- ZnSeO3 (Pbca): HSEsol calculated band gap 5.84 eV
- stannite Cu2CoSnS4, on the r2SCAN structure: G0W0 from r2SCAN with spin-orbit coupling calculated band gap 0.98 eV
- MoBr3 (Pmmn): r2SCANh calculated band gap 2.97 eV
- ICl (P21/c): HSE06, corrected for spin-orbit coupling (remark: it relaxed far from the starting structure) calculated band gap 2.96 eV
- MnGeP2 chalcopyrite: HSE calculated band gap 1.98 eV
- cubic Y2O3 (Ia-3): HSE calculated band gap 5.69 eV [lab value: band gap = 5.6 eV (cubic)]
- rock-salt CaO (Fm-3m), on the r2SCAN structure: DD-RSH-CAM calculated band gap 7.06 eV [lab value: band gap = 6.9 eV (rocksalt)]
- LaVI5O16 (P2_1/c, no. 14): HSE calculated band gap 3.74 eV
- KF (Fm-3m): AM05 calculated band gap 6.18 eV [lab value: band gap = 10.7 eV (rocksalt)]
- Nd4InSbS9 (P4_32_12, no. 96): HSEsol (remark: 4f levels left out) calculated band gap 3.00 eV [lab value: Nd4InSbS9 (tetragonal): band gap = 2.12 eV]
- 1:2 ordered perovskite Ba3MgTa2O9, on the r2SCAN structure: DD-r2SCANH with spin-orbit coupling calculated band gap 5.76 eV
- Bi2Hg3S2Cl8 (C2/m, no. 12): HSE calculated band gap 3.92 eV [lab value: band gap = 3.26 eV (optical measurement)]
- Ba5In4Te4S7 (Imm2), on the r2SCAN+rVV10 structure: TASK calculated band gap 2.33 eV [lab value: band gap = 2.13 eV (optical absorption edge)]
- ZnSc2S4 (Fd-3m, no. 227), on the r2SCAN structure: LAK calculated band gap 1.26 eV [lab value: band gap = 2.07 eV (powder, diffuse reflectance)]
- Tl2Hg3Se4 (C2/c, no. 15): revPBE (remark: it relaxed far from the starting structure) calculated band gap 1.82 eV [lab value: optical gap = 1.57 eV (at an unstated temperature)]
- ScCl3 (R-3, no. 148): RPBE calculated band gap 3.94 eV